First-principles data

## TiS₂I₂, Sb dopant on a S site (site 1 of 2) in a sheet, 1 of 12 replaced
r2SCAN results
a-axis length: 7.173 angstrom
b: 11.92 angstrom
thickness excluding van der Waals radii: 4.391 angstrom
mean distance between the dopant and the closest atom: 2.373 angstrom
per-atom area change ΔA/A_0: -0.020 %

## AlGa₃Ni₃Pd (R3), neutral Ga on the Pd site, 32-atom cell, chemical potentials of the pure elements
PET-OMat-S (machine-learned potential) results
defect formation energy: 1.66 eV

## HgCu₂SiSe₂Te₂ (110) (Fmm2), slab thickness = 8.9 Å
r²SCAN+D3(BJ) results
near-Fermi-level density of states (DOS, window half-width ≈ 0.2 eV): 0.719 states/eV per atom

## InSiO₃ (P3̄1m)
HSE06 results
cell volume per atom: 13.5 Å3/atom

## Mg3NbFe8 (Cm), Cu substituting for Fe (site 3 of 4), 1 in 24
HSEsol results
near-Fermi-level density of states (DOS, window half-width ≈ 0.4 eV): 0.469 states/eV per atom
spin polarization near E_F: -26.56 %
net magnetic moment of the simulation cell (spin only): 56.28 μB
maximum spin magnetic moment on a single atom: 3.012 μB

## antifluorite Mg2Ge (Fm-3m), Ta substituting for Mg, 1 in 32
vdW-DF2 results
remark: doubtful: the moment doesn't fit the electron count, so bands are partly filled on this k-mesh
net magnetic moment of the simulation cell (spin only): 1.294 μB
maximum spin magnetic moment on a single atom: 0.549 μB

## HgBaKSb (F4̄3m)
PET-OMat-S (machine-learned potential) results
ΔE_f: -0.66 eV per atom

## double perovskite WCuSr₂O₆ (100), slab thickness = 5.4 Å
r2SCAN results
ionization potential: 5.19 eV

## Au2Ag3Zn6, (001) film, about 10 Å thick (on the ordered crystal's own axes), with Hg for the outermost Au
r2SCAN results
workfunction: 4.43 eV

## Bi₂MgGa (P4/mmm)
r2SCAN results
remark: doubtful
near-Fermi-level density of states (DOS, window half-width ≈ 0.4 eV): 0.438 states/eV per atom

## Mg5Cu4Zn (P4/mmm), (110) surface, 8.8 Å film
optPBE-vdW results
remark: doubtful: it includes the strain energy of another functional's geometry
surface energy per unit area: 0.92 J/m2

## RhAl3S6 (R-3)
rev-vdW-DF2 results
orientationally averaged effective hole mass (harmonic average): 2.300 mₑ

## Ta2V3Co (R-3m), Nb substituting for V, 1 in 12
r²SCAN+rVV10 results
near-Fermi-level density of states (DOS, window half-width ≈ 0.4 eV): 1.023 states/eV per atom

## Ga₄NiRuY₂ (Amm2), neutral H interstitial, simulation box of 32 atoms
r2SCAN results
near-Fermi-level density of states (DOS, window half-width ≈ 0.4 eV): 0.534 states/eV per atom

## Au₃Sb₂ (Ibam), Ga dopant on a Sb site, 1 of 12 replaced
PET-MAD-S 1.6 (machine-learned potential) results
substitution energy: -0.37 eV

## SnNi₂Sb (100) (Pbcm), slab thickness = 7.9 Å
r2SCAN results
near-Fermi-level density of states (DOS, window half-width ≈ 0.2 eV): 0.654 states/eV per atom

## Pd₇Mo (100) (I4/mmm), slab thickness = 7.8 Å
PBEsol results
near-Fermi-level density of states (DOS, window half-width ≈ 0.2 eV): 0.985 states/eV per atom

## GaY₈P₃Se₄ (R3̄m), neutral missing P atom, 32-atom cell, chemical potentials of the pure elements
r2SCAN results
defect formation energy: 4.51 eV

## orthorhombic YLaO₃ (Pnma)
PBEsol results
a-axis length: 6.043 angstrom
b: 8.472 angstrom
unit cell dimension c: 5.841 angstrom
measured: a = 5.89, b = 6.086, c = 8.511 Å (orthorhombic perovskite, Pbnm setting, on the paper's own axes)

## AgTi₂Zr₃ (101) (P4/mmm), slab thickness = 11.9 Å
PBEsol results
workfunction: 3.62 eV

## GaZr₂Y (Cmcm)
PET-OMAD-S (machine-learned potential) results
Hill shear modulus: 28.48 GPa
polycrystalline Young's modulus (Hill): 75.15 GPa
Poisson's ratio (Voigt–Reuss–Hill average): 0.319
longitudinal sound speed in the polycrystalline material: 4.154 km s⁻¹
transverse sound velocity v_t of the polycrystalline aggregate: 2.141 km s⁻¹
θ_D^el: 251.8 K

## Si₂CGe (Cm), neutral missing Si atom (site 6 of 8), simulation box of 48 atoms
PBEsol results
near-Fermi-level density of states (DOS, window half-width ≈ 0.4 eV): 0.247 states/eV per atom

## Pt₆Pd₂Rh (Immm)
PET-OMat-S (machine-learned potential) results
cell volume per atom: 15.3 Å3/atom

## Sc4AgZn (P4/mmm), (110) surface, 9.2 Å film
BLYP results
workfunction: 2.90 eV